DFT results

GeSiTi (Fdd2, orthorhombic) was studied in DFT (PBE), where its volume per atom equals 15.1 Å3/atom. Within SevenNet-0 (machine-learned potential), CNZr2 (Pmmm, orthorhombic) is found to have a volume per atom of 12.8 Å3/atom. CaF2 (calcium fluoride) (Fm-3m, cubic) (+1.5% strain applied along the [110] axis) was studied in r2SCAN meta-GGA, where its volume per atom equals 13.6 Å3/atom. In experiments on unstrained CaF2 (Fm-3m), the volume is 13.59 Å³/atom (diffraction). Within PET-OMat-S (machine-learned potential), SSeZn2 (P3m1, trigonal) is found to have a volume per atom of 21.9 Å3/atom. Within SevenNet-l3i5+D3(BJ) (machine-learned potential), AlInO3 (C2/m, monoclinic) (P = 2 GPa) is found to have a volume per atom of 11.8 Å3/atom. C5Si3Sn2 (R3m, rhombohedral) was studied in rev-vdW-DF2, where its volume per atom equals 13.3 Å3/atom. AsCuHg (P4/nmm, tetragonal) (P = 6 GPa) was studied in DFT (PBEsol), where its volume per atom equals 16.8 Å3/atom. Within DFT-LDA, B2 cobalt aluminide (Pm-3m, cubic) ((001) in-plane biaxial strain of +0.5%) is found to have a volume per atom of 10.9 Å3/atom. Within DFT (PBEsol), Ti3Zr2 (R-3m, rhombohedral) is found to have a volume per atom of 18.6 Å3/atom. Within DFT (PBEsol), rock-salt PbTe (Fm-3m) is found to have a volume per atom of 33.2 Å3/atom. As measured, it has a volume of 33.90 Å³/atom (diffraction). Within PET-OMAD-S+D3(BJ) (machine-learned potential), InTe (indium monotelluride) (C2/m, monoclinic) (remark: doubtful: it relaxed to a cell whose proportions differ from the given one's by over 8%) is found to have a volume per atom of 27.7 Å3/atom. Experimentally, InTe (Fm-3m) has a volume of 29.22 Å³/atom (diffraction). Within PBE+D3(BJ), MgO2Sn (Imma, orthorhombic) (-1.2% strain applied along the [010] axis) is found to have a volume per atom of 16.3 Å3/atom. AlCu (R-3m, rhombohedral) (+1.5% strain applied along the [0001] axis) was studied in EAM (force field), where its volume per atom equals 13.1 Å3/atom. In experiments on unstrained AlCu (C2/m), the volume is 14.03 Å³/atom (diffraction). NbW2GeSi5 (Cm) was studied in r2SCAN meta-GGA, where its volume per atom equals 14.1 Å3/atom. GeNbSi3V3 (Pm, monoclinic) was studied in DFT (PBEsol), where its volume per atom equals 13.9 Å3/atom. CdLi2S4Sn (Pmn21, orthorhombic) ((010) in-plane biaxial strain of +1.5%) was studied in r2SCAN meta-GGA, where its volume per atom equals 23.1 Å3/atom. Experiment gives unstrained CdLi2S4Sn (Pmn21) a volume of 22.48 Å³/atom (296 K, diffraction). Within CHGNet 0.3.0 (machine-learned potential), ThCr2Si2-type Co2PrSi2 ((001) in-plane biaxial strain of +0.8%) is found to have a volume per atom of 15.8 Å3/atom. Within PET-OMAD-S+D3(BJ) (machine-learned potential), Ga2SSe (P-6m2, hexagonal) (+2% strain applied along the [1-100] axis) is found to have a volume per atom of 21.8 Å3/atom. Co8MoNb2Ta (R3m, rhombohedral) ((0001) in-plane biaxial strain of -1%) was studied in MACE-MPA-0 (machine-learned potential), where its volume per atom equals 12.5 Å3/atom. Within DFT (PBEsol), O6Pb2SnZr (P4mm, tetragonal) (-2.4% strain applied along the [001] axis) is found to have a volume per atom of 13.9 Å3/atom. Within PET-MAD-S 1.6+D3(BJ) (machine-learned potential), BaCCd2Se (P3m1, trigonal) ((0001) in-plane biaxial strain of -1%) is found to have a volume per atom of 23.1 Å3/atom. Within rev-vdW-DF2, CHf4N3 (Pm-3m, cubic) is found to have a volume per atom of 11.7 Å3/atom. NaBaTiBiO6 (F-43m) was studied in DFT (PBE), where its volume per atom equals 13.7 Å3/atom. S4SnTi (Imma, orthorhombic) ((100) in-plane biaxial strain of +1.5%) was studied in DFT (PBE), where its volume per atom equals 23.0 Å3/atom. Within DFT (PBEsol), cubic BaTiO3 (Pm-3m) is found to have a volume per atom of 12.6 Å3/atom. When it is measured, the volume is 13.14 Å³/atom (298 K, diffraction). Ga2PSb (R3m, rhombohedral) was studied in PET-MAD-S 1.6 (machine-learned potential), where its volume per atom equals 24.4 Å3/atom. NbO6Sc2Sr (R32, rhombohedral) was studied in DFT (PBE), where its volume per atom equals 13.1 Å3/atom. HgS2Zn (Cm, monoclinic) ((010) in-plane biaxial strain of +0.75%) was studied in Stillinger-Weber (force field), where its volume per atom equals 22.6 Å3/atom. TiLi2Al (Fm-3m) was studied in r2SCAN meta-GGA, where its volume per atom equals 14.8 Å3/atom. Within SevenNet-0 (machine-learned potential), B20 cobalt monogermanide (P213, cubic) (P = 10 GPa) is found to have a volume per atom of 11.9 Å3/atom. Within r2SCAN meta-GGA, AgAl (P-6m2, hexagonal) is found to have a volume per atom of 16.4 Å3/atom. Experimentally, AgAl (R-3m) has a volume of 17.18 Å³/atom (diffraction). GaIn3Te4 (P3m1, trigonal) ((0001) in-plane biaxial strain of -1%) was studied in PBE+D3, where its volume per atom equals 34.6 Å3/atom.